Simulation summary

Within GFN1-xTB (tight binding), ordered Si₀.₅Ge₀.₅ (space group P3m1, trigonal) (under biaxial strain of +2% in the (0001) plane) (remark: without LO-TO splitting) is found to have a highest Γ-point phonon frequency of 399 cm⁻¹. Experimentally, Si0.5Ge0.5 (diamond-type random alloy, Fd-3m) has a highest zone-centre phonon of 490 cm⁻¹ (film, 300 K, Raman scattering).